Simulation summary

crystal	symmetry	case	experiment	theory	remark	result
AlCo5Ti4	P4/mmm	-	-	PBEsol	-	formation energy -0.47 eV/atom
NiWO4	P2/c	+4.5% uniaxial strain along [010], other dimensions held	-	r²SCAN	doubtful	orientationally averaged effective hole mass (harmonic average) 2.279 m₀
Ni2Cu	P-3m1	-1.5% biaxial strain in the (0001) plane	-	PET-OMat-S (machine-learned potential)	-	mean atomic volume 10.8 Å³/atom
K2Ge2Se5	P21/c	-	-	r²SCAN	-	computed Eg 2.34 eV
AlGa5N3As3	P3m1	-	-	PBEsol	-	density of states within about 0.4 eV of the Fermi energy 0.132 states/eV per atom
Zn2KCsP2	P-3m1	on the lattice of CsKZn2As2	-	PET-OMat-S (machine-learned potential)	-	K0 20 GPa
Ni2Se	Cmcm	-2% uniaxial strain along [001]	-	r2SCAN+rVV10	-	distance from nickel to the furthest atom in its first coordination sphere 2.518 Å; mean transverse normal strain 0.667 %
C24H14N2O2S2	P21/c	-	volume 10.27 Å³/atom (100 K, diffraction)	HSE06+D3	-	mean atomic volume 10.4 Å³/atom